Simulation summary

Within HSE06, a neutral In vacancy (next to 12 In) in In7Al [Fm-3m] (32-atom cell, Al-rich) (remark: doubtful: it includes the strain energy of another functional's geometry) is found to have a formation energy of -0.1 eV.

Within WC, orthorhombic ZrRhPdNi [Pmmm] is found to have a density of electronic states g(E) within roughly 0.4 eV on either side of the Fermi level of 0.813 states/eV per atom, a spin polarization near EF of -11.62 % and a highest spin magnetic moment among all atomic sites of 0.186 μ_B.

Within AM05, a free-standing 2D crystal of ScSb5Se6Te3 (remark: doubtful) is found to have an E_vac − E_VBM of 4.7 eV.

Sn substituting for Ga (Sn_Ga) in TlSe-type InGaSe2 (1 of 8 replaced) was studied in AM05 (remark: doubtful: it includes the strain energy of another functional's geometry), where its substitutional energy equals 1.2 eV.

Within HSE06, neutral H in an interstitial position (H_i) in tetragonal LaAgOSe [P4/nmm] (32 atoms/cell) is found to have a theoretical largest eigenvalue gap in the neighborhood of the Fermi level of 2.043 eV and a theoretical ε(lowest unoccupied) − ε(highest occupied) of 0.000 eV.

rhombohedral ScHf2Rh4Zn [R-3m] was studied in MACE-MPA-0 (machine-learned potential) (remark: without LO-TO splitting), where its highest phonon wavenumber at q = 0 (without LO–TO splitting) equals 249 1/cm.

Within PET-OMat-S (machine-learned potential), a neutral Au vacancy (next to 1 Au and 6 Sn) in Au6CuInSn8 [P-3m1] (48-atom cell, from the pure elements) is found to have a formation energy of 0.6 eV.

Within HSE06, an orthorhombic calcium metaplumbate(100) slab (11.8 Å thick) is found to have a surface energy of 1.0 J/m2.

Within HSE06, the neutral H self-interstitial (H_i) in tetragonal Fr2MgH4 [I4/mmm] (35 atoms/cell) (remark: doubtful: differences from other cells or methods may come from unequal k-meshes, smearings or other settings) is found to have a highest spin magnetic moment among all atomic sites of 0.784 μ_B.

Within r²SCAN, the neutral O self-interstitial (O_i) in cubic Sc2Ir2O7 [Fd-3m] (44 atoms/cell) is found to have a density of electronic states g(E) within roughly 0.4 eV on either side of the Fermi level of 0.366 states/eV per atom.

Within AM05, orthorhombic LaIrPtGa2 [Cmme] is found to have a density of electronic states g(E) within roughly 0.4 eV on either side of the Fermi level of 0.516 states/eV per atom.

Sc5CuS8 [F-43m] was studied in PET-MAD-S 1.6 (machine-learned potential), where its bulk modulus B equals 75 GPa.

Cu4SiGeSe6 [Cm] was studied in GGA-PBEsol, where its mixing enthalpy with respect to Cmc21 Cu2SiSe3 and Cmc21 Cu2GeSe3 equals 0.023 meV atom⁻¹.

Sb substituting for Pb (Sb_Pb) in monoclinic MgPbBr4 [P2/m] (1 of 4 replaced) was studied in MS0, where its net μ_spin per cell equals 0.997 μ_B and its highest spin magnetic moment among all atomic sites equals 0.273 μ_B.

O substituting for N in Ca3N [P63/mcm] (1 in 6) was studied in r2SCAN+rVV10, where its density of electronic states g(E) within roughly 0.4 eV on either side of the Fermi level equals 0.514 states/eV per atom.

Within r²SCAN, a tetragonal Ti3Co5Al2(110) slab [P4/mmm] (4.1 Å thick) (remark: doubtful) is found to have a surface energy of 2.3 J/m2.

Within LDA, Co substituting for Ga (Co_Ga) in zinc-blende gallium(III) phosphide [F-43m] (1 of 27 replaced) (remark: doubtful) is found to have a net μ_spin per cell of 0.250 μ_B and a highest spin magnetic moment among all atomic sites of 0.172 μ_B.

cubic Sr2RuH6 [Fm-3m] was studied in HSE06, where its atomic volume equals 12 Å³ per atom. In experiments on Sr2RuH6 (Fm-3m), the volume is 12.19 Å³/atom (diffraction).

monoclinic Ba3Au4Cu2 [C2/m] was studied in HSE12s, where its density of electronic states g(E) within roughly 0.4 eV on either side of the Fermi level equals 0.337 states/eV per atom.

Within LDA, a tetragonal copper bismuthate(100) slab [I4/mmm] (7.8 Å thick) is found to have an electron work function of 5.3 eV. In experiments on Bi2CuO4 (P4/ncc), the work function is 5.79 eV (film, UPS secondary-electron cutoff).

Within r²SCAN, the (0001) surface of FeCuO3 [R-3] (13.6 Å film) (remark: not the ground state) is found to have a magnetic moment per atom of 0.6 μB per atom.

Within GGA-PBEsol, Zn3Al3AsP2S3 [Cm] is found to have a bulk modulus B of 78 GPa.

The (100) surface of GaAl4N5 [I-4] (3.5 Å film) was studied in HSEsol, where its E_vac − E_VBM equals 6.2 eV.

Within r2SCAN+SOC, In substituting for Au in Ba2MgAu6Si [R-3m] (1 in 18) (remark: doubtful: it includes the strain energy of another functional's geometry) is found to have a substitutional energy of 0.6 eV.